[MACE-MPA-0 (machine-learned potential)] MgHfO3 (magnesium hafnate) (R3m): average volume per atom = 14.1 Å3/atom
[PET-OMat-S (machine-learned potential)] ordered In0.2Ga0.8P (R3m) (remark: without LO-TO splitting): top zone-centre optical mode = 372 cm^-1
[PBEsol] Sn2AuPd2Ag (P3m1): average volume per atom = 17.6 Å3/atom
[GLLB-SC] PbMgSeTe (P3m1): calculated E_gap = 1.84 eV
[GW (G0W0 from PBE)] ordered In0.5Ga0.5N (R3m), +1% strain applied along the [0001] axis: calculated E_gap = 0.74 eV; vs experiment: In0.5Ga0.5N (alloy, wurtzite, P63mc): band gap 1.75 eV (film, 295 K, optical absorption)
[PBE] B2 cobalt monoaluminide (Pm-3m): elastic constant C44 = 140.7 GPa, Poisson's ratio (Voigt–Reuss–Hill average) = 0.247, polycrystalline longitudinal sound velocity = 7.273 km s⁻¹, speed of sound (shear waves, polycrystal) = 4.218 km s⁻¹, elastic-constant Debye temperature T_D = 615.8 K; vs experiment: Debye temperature 630 K (calorimetric, adiabatic low-temperature calorimetry)
[PBEsol] rocksalt yttrium monobismuthide (Fm-3m): elastic constant C44 = 22.31 GPa
[r2SCAN] NbTaTiN3 (Imm2), +1% strain applied along the [010] axis: near-Fermi-level density of states (DOS, window half-width ≈ 0.2 eV) = 0.388 states/eV per atom, strain energy per atom = 1.951 meV per atom, uniaxial stress σ (positive in tension) = 5.964 GPa
[r2SCAN] Sc3InGa2N6 (P3m1), -3.6% biaxial strain in the (0001) plane, other dimensions held: min. optical phonon freq. at Γ (imag. as negative) = 87.69 cm^-1, mean clamped-ion dielectric constant = 8.194, direction-averaged n(0) = 2.863
[PBE] Al4ZnAg2Pd (Amm2), (010) plane strained biaxially by +1.6%: near-Fermi-level density of states (DOS, window half-width ≈ 0.2 eV) = 0.267 states/eV per atom
[PBE] Cd2Ti (P6_3/mmc): average volume per atom = 20.6 Å3/atom
[GW (G0W0 from PBE)] α-hafnium nitride bromide: calculated E_g^dir = 3.374 eV
[PBE] VTaO5 (I4mm): ΔE_f = -2.35 eV atom⁻¹
[LDA] B2 TiAu (Pm-3m): near-Fermi-level density of states (DOS, window half-width ≈ 0.2 eV) = 1.726 states/eV per atom, mean Fermi velocity ⟨v_F⟩ = 2.691 10⁵ m/s, DOS spin polarization near E_F = 4.44 %, largest local spin magnetic moment μ_spin = 0.088 μB; vs experiment: TiAu (orthorhombic Pmma): ordered moment 0.15 μB (for Ti, neutron diffraction)
[MACE-MPA-0 (machine-learned potential)] FeB-type hafnium monosilicide: average volume per atom = 17.0 Å3/atom; vs experiment: volume 16.97 Å³/atom (diffraction)
[PET-OMat-S (machine-learned potential)] Cu3Au-type Pt3Mn, at 6 GPa: average volume per atom = 14.7 Å3/atom; vs experiment: Pt3Mn (Pm-3m) at ambient pressure: volume 14.80 Å³/atom (diffraction)
[LDA] CdPbH4 (P4/mmm): average volume per atom = 11.8 Å3/atom
[PBEsol] InLu3N4 (I4/mmm): conduction-band effective mass = 0.21 mₑ
[BKS (force field)] α-quartz silicon(IV) oxide, (0001) biaxial strain, ε_∥ = -3%, ε_⊥ = 0 (remark: without LO-TO splitting): top zone-centre optical mode = 1230 cm^-1; vs experiment: unstrained SiO2 (P3221): highest zone-centre phonon 1157 cm⁻¹ (1.5 K, infrared reflectivity fit)
[LDA] Si8CGe7 (C2): hole effective mass m_h* harmonically averaged over directions = 0.219 mₑ
[PBE+U] CoNa5O4 (Pmn2_1): magnetization M = 0.00 μB/atom
[PET-OMat-S (machine-learned potential)] YCrO3 (Pnma), +3% biaxial strain in the (001) plane (remark: not the ground state): strain energy per atom = 18.49 meV per atom, mean biaxial stress (tension positive) = 8.421 GPa
[WC] HfTaNbN3 (P21/m), -1.6% uniaxial strain along [100]: near-Fermi-level density of states (DOS, window half-width ≈ 0.4 eV) = 0.302 states/eV per atom
[PBE] Sn3Ge3As8 (R-3m): near-Fermi-level density of states (DOS, window half-width ≈ 0.4 eV) = 0.593 states/eV per atom
[PBEsol] TiHfO2S2 (Cmmm), at 16 GPa: average volume per atom = 13.8 Å3/atom
[PBE+D4] Cu2CaSrSb2 (P-3m1) (remark: doubtful): near-Fermi-level density of states (DOS, window half-width ≈ 0.2 eV) = 0.072 states/eV per atom
[rigid-ion Morse (force field)] Mg2ZrSnO6 (Fm-3m): min. optical phonon freq. at Γ (imag. as negative) = -245.0 cm^-1
[PBE] ordered Hf0.5Ti0.5B (R-3m), cell parameters taken from HfTiC2: near-Fermi-level density of states (DOS, window half-width ≈ 0.2 eV) = 0.466 states/eV per atom, mean Fermi velocity ⟨v_F⟩ = 5.432 10⁵ m/s, direction-averaged Drude plasma frequency = 6.228 eV, intraband plasma energy for polarisation parallel to the basal plane = 6.251 eV, c-axis Drude plasma frequency = 6.182 eV, product of resistivity and electron mean free path, averaged over directions = 7.949 10⁻¹⁶ Ω m²
[PBEsol] HfGe2TiO8 (C2/m), (010) plane strained biaxially by +1%: average volume per atom = 10.6 Å3/atom
[r2SCAN+D3(BJ)] CsSrBr3 (cesium strontium bromide) (Pnma), (001) plane strained biaxially by +3%: conduction-band effective mass = 0.37 mₑ
[r2SCAN+rVV10] GaB2N3 (Cmcm), cell parameters taken from AlB2N3: conduction-band effective mass = 0.50 mₑ
[PBE+U] Sr5MoV4O15 (C2/m): a = 16.72 Å, lattice parameter b = 5.610 Å, c = 6.853 Å, conventional unit-cell parameter β = 105.3 degrees